Computed values

Task: estimate the r²SCAN result for Mg2SiO4 (space group P-3m1, no. 164) (biaxially strained by +1% in the (0001) plane) (remark: without LO-TO splitting).
Answer: top optical phonon 980 cm⁻¹
In the lab, unstrained Mg2SiO4 (Fd-3m) shows a highest zone-centre phonon of 834 cm⁻¹ (Raman).

Q: What does PET-MAD-S 1.6 (machine-learned potential) give for Mg3Pt2PdGa3 (space group P-62m)?
A: The bulk modulus is 103 GPa.